{"compound": "PdAgCuSb", "space_group": "#156", "method": "PBE", "calculated band gap [eV]": 0.00}
{"compound": "Ba2ZnTeO6", "space_group": "#225", "system": "+1% biaxial strain in the (001) plane", "method": "HSE06@PBE", "calculated band gap [eV]": 2.30, "lab value": "unstrained Ba2ZnTeO6 (12-layer polytype, R-3m): band gap 3.52 eV (powder, UV-visible absorption)"}
{"compound": "CuNiO4", "system": "two-dimensional crystal, +2% biaxial strain in its plane", "method": "r²SCAN", "remark": "doubtful: so small a gap may close between the k-points", "calculated band gap [eV]": 0.06}
{"compound": "In2SeS", "system": "sheet", "method": "HSE06", "calculated band gap [eV]": 2.72}